Simulation summary

Formula  Symmetry  Case  Functional  Result  measured
elpasolite Cs2KVF6  -  -  r2SCAN+U  shear modulus of elasticity 19 GPa; Young's modulus E 49 GPa  -
Hf3Pt3Sb4  I-43d  -  r2SCAN+rVV10  mass density 12.99 g/cm^3; decomposition energy (negative if stable) 72 meV atom⁻¹; cohesive energy 5.76 eV per atom  -
Lu2Ti2O5Se2  I4/mmm  -  r2SCAN meta-GGA  electronic contribution to the dielectric constant 6.99; lowest optical phonon frequency at Γ 49 1/cm; maximum phonon frequency ω_max at Γ (with NAC) 1017 1/cm  -
Ba2AcNbO6  P2_1/c  -  r2SCAN, of the electrons alone, at long wavelengths  real part of the refractive index 2.094; optical anisotropy Δn 0.013  -
NaB3O5  Cc  -  DFT (PBE)  calculated minimum vertical gap between the valence and conduction bands 4.83 eV  -
LiTi2Cl6  Fdd2  -  DFT (PBE)  mass density 2.56 g/cm^3; decomposition energy (negative if stable) 48 meV atom⁻¹; cohesive energy 3.94 eV per atom  -
RbClF4  P4/mmm  -  r2SCAN+rVV10  cell volume per atom 19.6 Å³ per atom  -
CsPbBr3  P63/mmc  -  HSEsol  net magnetization 0.00 μB per atom  -
MnRhIr  P4/mmm  -  r2SCAN meta-GGA  cell volume per atom 13.6 Å³ per atom  -
Fe2SiO4F  C2/c  -  r2SCAN+U  cell volume per atom 11.8 Å³ per atom  -
MnNbO4  I4_1md  transition: Curie  PBE+U linear response, mean field  mean-field Curie temperature from linear-response theory 193 K  -
Y3Au2  R-3  -  r2SCAN meta-GGA  mass density 8.48 g/cm^3; decomposition energy (negative if stable) 41 meV atom⁻¹; cohesive energy 4.61 eV per atom; density of states at the Fermi energy 0.93 per eV per atom  -
FeO  Pnma  double counting: following, kelvin: 600  PBEsol+DMFT at 600 K  magnetic-ion share of the DMFT DOS at the gap edge where that share is smaller (0 if gapless or if a wide band sets the gap) 0.0 %  -
CaMgSn  Pnma  -  DFT (PBE)  heat of formation -0.56 eV per atom  -
Na3Zn2Bi3  Cmcm  -  r2SCAN+rVV10  spin polarization of the current (negative for minority spin) 0.0 %  -
CaNi4O8  R-3m  -  r2SCAN+U  net magnetization 0.00 μB per atom  -
K4Mn3F12  P2/m  -  r2SCAN+U  cell volume per atom 14.7 Å³ per atom  K4Mn3F12 (I41/amd): volume 14.97 Å³/atom (diffraction)
BaVS3  C2/c  -  r2SCAN meta-GGA  mass density 4.05 g/cm^3; cohesive energy 4.64 eV per atom  BaVS3 (hexagonal, P63/mmc): density 4.28 g/cm³ (X-ray diffraction)
Ga2TeS2  I4_1md  -  HSE06 hybrid DFT  calculated VBM–CBM gap 3.02 eV  -
KNaAl2S4  C2  -  HSEsol  heat of formation -1.36 eV per atom  -
NaMnF3  Pnma  -  DFT (PBE)  heat of formation -2.50 eV per atom  -
VFe2Co  Fm-3m  -  r2SCAN meta-GGA  net magnetization 1.41 μB per atom  -
RbNpO3  Pm-3m  -  r2SCAN meta-GGA  largest site-resolved magnetic moment 1.84 μB; saturation magnetization 0.00 T  -
Rb2GeBr6  Fm-3m  -  HSE06+D3  calculated VBM–CBM gap 1.67 eV  -